* InGaNBi (space group P3m1): hybrid DFT (HSE06) volume per atom 23.3 A^3/atom
* LiKHgTe (lithium potassium mercury telluride) (space group F-43m, cubic): DFT (PBEsol) (remark: doubtful: the cell is unstable against strain in DFT) elastic tensor component C11 41.51 GPa, elastic tensor component C12 12.43 GPa, elastic tensor component C44 -12.41 GPa
* MnRu3Ga2 intermetallic (space group P-3m1, trigonal): SevenNet-0 (machine-learned potential) heat of formation -0.28 eV atom⁻¹
* AuAgCl6 (gold silver chloride) (space group P312, trigonal), [0001]–[1-100] shear strain: +3.38%: DFT (LDA) minimum optical phonon frequency ω_min at the Γ point (imaginary modes negative) 62.39 cm^-1
* InBiO4 (indium bismuth oxide) (space group P2/c, monoclinic), +3% (001) biaxial strain: PET-OMAD-S (machine-learned potential) E_strained − E_unstrained 14.91 meV per atom, mean in-plane normal stress in the tension-positive convention 5.704 GPa
* As1 Be2 Na2 P1 (space group C2/m, monoclinic): DFT (PBEsol) longitudinal wave velocity of the polycrystalline aggregate 6.136 km s⁻¹, transverse acoustic velocity v_T in polycrystalline form 3.768 km s⁻¹, elastic Debye temperature θ_D 475.2 K
* Al2 S1 Se3 Tl2 (space group P3m1, trigonal), -3% biaxial strain parallel to (0001), zero out-of-plane strain: r²SCAN+SOC calculated band gap E_g 0.00 eV
* L21 GdCu2In: MS-PBEl volume per atom 18.2 A^3/atom; vs expt.: volume 18.31 Å³/atom (diffraction)
* CaAu2Si2 (calcium gold silicide) (space group I4/mmm, tetragonal): TM volume per atom 18.5 A^3/atom; vs expt.: volume 18.70 Å³/atom (diffraction)
* fluorite-type PtGa2 (space group Fm-3m), +2% uniaxial strain along [001]: hybrid DFT (HSE06) volume per atom 17.6 A^3/atom; vs expt.: unstrained PtGa2 (Fm-3m): volume 17.21 Å³/atom (diffraction)
* LaCuPt2Zn2 (space group Cccm): hybrid DFT (HSE06) DOS near E_F (about ±0.4 eV) 0.348 states/eV per atom, max. Γ phonon freq. (computed cell) 258.7 cm^-1
* Cd2 Mg2 S1 Se2 Te1 (space group Amm2, orthorhombic): hybrid DFT (HSE06) heat of formation -1.00 eV atom⁻¹
* LuLi5F8 (space group I-4m2): r²SCAN+SOC calculated minimum direct band gap 7.609 eV
* InGa3Al4P8 (space group R3m): DFT (LDA) m_e* 0.36 m_e
* Mg3Zn5S7Se (space group P3m1): hybrid DFT (HSE06) calculated minimum direct band gap 2.883 eV
* WN (space group Pm-3m), -2% biaxial strain in the (001) plane: hybrid DFT (HSE06) calculated band gap E_g 0.00 eV
* TiPtPd2 intermetallic (space group P4/mmm, tetragonal): DFT (PBEsol) (remark: doubtful: the average over energy may be far from the value at the Fermi level itself, and can even change the other way) DOS near E_F (about ±0.2 eV) 0.393 states/eV per atom, ⟨v_F⟩ 2.431 10⁵ m/s
* HfZrSn2Se8 (hafnium zirconium tin selenide) (space group I-4m2, tetragonal): MACE-MPA-0 (machine-learned potential) heat of formation -0.62 eV atom⁻¹
* chalcopyrite silver aluminum diselenide: B1WC volume per atom 23.9 A^3/atom; vs expt.: volume 23.83 Å³/atom (diffraction)
* AgAlC4P2N2 (space group Cmm2): DFT (PBEsol) (remark: doubtful) directionally averaged hole effective mass (harmonic mean) 2.105 m_e
* MgCd2WO6 (magnesium cadmium tungsten oxide) (space group R3, rhombohedral), lattice fixed to that of MgZn2WO6: DFT (r2SCAN) calculated band gap E_g 3.07 eV
* AlB3SbAs3 (space group Pm): DFT (PBEsol) calculated band gap E_g 0.42 eV
* CdPb2Se3 (cadmium lead selenide) (space group P-3m1, trigonal), lattice fixed to that of MgPb2Se3: hybrid DFT (HSE06) minimum optical phonon frequency ω_min at the Γ point (imaginary modes negative) 49.65 cm^-1
* Ta5Mo intermetallic (space group P2/m, monoclinic): DFT (PBEsol) volume per atom 17.2 A^3/atom
* Cs2RbInF6 (cesium rubidium indium fluoride) (space group R-3, rhombohedral): DFT (r2SCAN) (remark: doubtful) directionally averaged hole effective mass (harmonic mean) 2.264 m_e
* Cl1 I5 In2 K1 Y1 (space group P1, triclinic): DFT (PBEsol) B_0 12 GPa
* Be3HgTe4 (space group P-43m): GFN1-xTB (tight binding) minimum optical phonon frequency ω_min at the Γ point (imaginary modes negative) 80.73 cm^-1
* La10CuAu intermetallic (space group I4/mmm, tetragonal): hybrid DFT (HSE06) volume per atom 34.5 A^3/atom
* Mg2 Pb4 S3 Se3 (space group C2/m, monoclinic): DFT (r2SCAN) avg. NN distance at the Mg site (6 neighbors) 2.794 Å
* antifluorite dirubidium oxide: DFT (PBEsol) calculated minimum direct band gap 2.180 eV
* Bi1 Na1 Se1 Te1 (space group R3m, rhombohedral): DFT (LDA) calculated band gap E_g 1.10 eV
* MgCd2SSe2 (space group P3m1): TPSS volume per atom 21.5 A^3/atom